DFT results

Q: What does r2SCAN+D3(BJ) give for Lu$_{4}$S$_{3}$O$_{4}$ in Amm2, No. 38?
A: The electron effective mass is 0.33 electron masses.

Task: estimate the hybrid DFT (HSE06) result for CaFe$_{2}$HfO$_{6}$ in R3, No. 146 (remark: not the ground state).
Answer: highest zone-centre vibration of the computed cell 682.8 cm⁻¹ and largest spin moment on one atom 4.159 μB

Task: estimate the r2SCAN+D3(BJ)-ATM result for tetragonal BrIORb<sub>4</sub> in I4mm, No. 107 (remark: doubtful).
Answer: mean electronic relative permittivity 2.694 and long-wavelength refractive index (mean over directions) 1.641

Task: estimate the DFT (r2SCAN) result for BeInAlSe$_{2}$S$_{2}$ in C2, No. 5.
Answer: density 3.916 g/cm³, mean distance to the nearest neighbour 2.233 Å, lattice constant a 7.694 Å, lattice constant b 10.38 Å, lattice constant c 5.501 Å and β of the conventional cell 134.0 °

Task: estimate the DFT (PBEsol) result for In$_{3}$Ga$_{2}$P$_{2}$Sb$_{3}$ in R3m, No. 160 (+0.5% [0001] uniaxial strain) (remark: without LO-TO splitting).
Answer: highest zone-center phonon 309 cm⁻¹

Q: What does DFT (r2SCAN) give for IrIn$_{2}$ in C2/m, No. 12 (remark: without LO-TO splitting)?
A: The highest zone-center phonon is 187 cm⁻¹.

Task: estimate the DFT (PBEsol) result for B2 NiAl in Pm-3m, No. 221.
Answer: volume 12 Å³ per atom
In the lab, it shows a volume of 11.96 Å³/atom (diffraction).

Q: What does r2SCAN+rVV10 give for 1T-SnSe$_{2}$ in P-3m1, No. 164 (shear strain of +3.38% between the [11-20] and [0001] directions)?
A: The energy relative to the unstrained cell is 0.871 meV/atom and the shear stress is 0.307 GPa.

Q: What does rVV10 give for Mn$_{5}$SbTe$_{2}$ in I4/mmm, No. 139 (remark: without LO-TO splitting)?
A: The highest zone-center phonon is 278 cm⁻¹.

Task: estimate the DD-r2SCANH result for beta-InSe (+2% [1-100] uniaxial strain).
Answer: theoretical smallest direct gap 1.470 eV
In experiments on unstrained InSe (P63/mmc), the band gap is 1.28 eV.

Task: estimate the HSEsol result for Rb2HfCl2I4 in C2/m (remark: without LO-TO splitting).
Answer: highest zone-center phonon 298 cm⁻¹

Q: What does DFT (PBEsol) give for Li$_{3}$AsSe$_{4}$ in P-43m, No. 215?
A: The bulk modulus is 27 GPa.

Task: estimate the DFT (PBEsol) result for TiRu in Pnma, No. 62.
Answer: volume 15 Å³ per atom
As measured, TiRu (Pm-3m) has a volume of 14.47 Å³/atom (diffraction).

Q: What does DFT (PBEsol) give for Ge$_{2}$SnTe$_{3}$S in Cm, No. 8?
A: The longitudinal speed of sound in a polycrystal is 3.010 km/s, the transverse speed of sound in a polycrystal is 1.516 km/s and the elastic Debye temperature is 167.5 K.

Q: What does PET-MAD-S 1.6 (machine-learned potential) give for Ga$_{3}$Al$_{2}$AsSb$_{4}$ in R3m, No. 160 (uniaxial [0001] strain of -2.4%, laterally clamped)?
A: The energy relative to the unstrained cell is 5.636 meV/atom and the uniaxial stress, positive in tension is -2.697 GPa.

Task: estimate the DFT (PBEsol) result for CSi$_{7}$ in I-42m, No. 121.
Answer: volume 17 Å³ per atom

Task: estimate the DFT (r2SCAN) result for rutile TaO$_{2}$ in P4$_{2}$/mnm, No. 136.
Answer: lowest optical phonon at the zone centre (negative if imaginary) 92.27 cm⁻¹

Q: What does DFT-LDA give for KAsF$_{6}$ in R-3, No. 148 (+1.5% [0001] uniaxial strain)?
A: The volume is 12 Å³ per atom.
In experiments on unstrained KAsF6 (R-3), the volume is 14.17 Å³/atom (291 K, diffraction).

Q: What does DFT (r2SCAN) give for CdPb4S5 in Immm?
A: The hole mass (harmonic mean over directions) is 0.320 m_e.

Task: estimate the DFT (PBEsol) result for KInF$_{2}$Cl$_{2}$ in P4/mmm, No. 123.
Answer: lowest optical phonon at the zone centre (negative if imaginary) 52.42 cm⁻¹, mean electronic relative permittivity 2.602, onset of strong absorption (10 per μm) 4.627 eV, reflectance at 589 nm 6.865 %, refractive index at 589 nm 1.710 and extinction coefficient at 589 nm 0.000

Q: What does r2SCAN+D3(BJ) give for V$_{3}$Au$_{5}$ in Amm2, No. 38 (lattice fixed to that of V$_{3}$Ir$_{5}$) (remark: doubtful)?
A: The theoretical band gap is 0.0 eV.

Q: What does DFT-LDA give for Be$_{6}$S$_{5}$O in P31m, No. 157 ((0001) in-plane biaxial strain of +1.6%, no out-of-plane cell relaxation)?
A: The theoretical smallest direct gap is 3.859 eV.

Task: estimate the GW (G₀W₀@r2SCAN) result for Ba$_{2}$Sr$_{2}$P$_{2}$O in I4/mmm, No. 139 ((001)-plane biaxial strain: +1%).
Answer: theoretical band gap 1.5 eV

Task: estimate the r2SCAN+rVV10 result for graphite (C) in P6$_{3}$/mmc, No. 194 (shear strain of +3.6% between the [11-20] and [0001] directions) (remark: doubtful: the differences between the cells may be largely numerical noise or rounding; without LO-TO splitting).
Answer: highest zone-center phonon 1610 cm⁻¹
Experimentally, unstrained C (graphite, P63/mmc) has a highest zone-centre phonon of 1588 cm⁻¹ (E1u infrared-active mode, infrared spectroscopy).

Q: What does DFT (r2SCAN) give for TiVW2 in P4/mmm?
A: The phonon-limited resistivity at 300 K is 19 μΩ cm.

Task: estimate the PET-MAD-S 1.6+D3(BJ) (machine-learned potential) result for Cu$_{2}$ZnSiS$_{3}$Se in Cm, No. 8.
Answer: formation energy -0.7 eV per atom

Task: estimate the PET-OMat-S (machine-learned potential) result for TaZn7 in Fm-3m.
Answer: longitudinal speed of sound in a polycrystal 3.958 km/s, transverse speed of sound in a polycrystal 1.949 km/s and elastic Debye temperature 261.6 K

Q: What does DFT (r2SCAN) give for beta-PbO2 in P42/mnm (-2.4% biaxial strain in the (100) plane)?
A: The lowest optical phonon at the zone centre (negative if imaginary) is 89.92 cm⁻¹.

Task: estimate the DFT (PBEsol) result for BaCdGe in P6$_{3}$/mmc, No. 194 (lattice fixed to that of BaAuGe).
Answer: density of states within about 0.2 eV of the Fermi level 0.334 states/eV per atom, Drude plasma energy (mean over directions) 2.486 eV, Drude plasma energy (in the basal plane) 2.867 eV, Drude plasma energy (along c) 1.449 eV, resistivity times mean free path, ρλ (mean over directions) 40.36 10⁻¹⁶ Ω m² and resistivity times mean free path, ρλ (in the basal plane) 31.93 10⁻¹⁶ Ω m²

Task: estimate the hybrid DFT (HSE06) result for BeSiP$_{2}$ in I-42d, No. 122.
Answer: theoretical smallest direct gap 1.889 eV

Q: What does evGW0@r2SCAN give for Ga2SnTe in I-42d?
A: The theoretical smallest direct gap is 0.826 eV.

Task: estimate the DFT (r2SCAN) result for Zr$_{3}$PtNi$_{2}$Zn$_{3}$ in P-62m, No. 189.
Answer: volume 16 Å³ per atom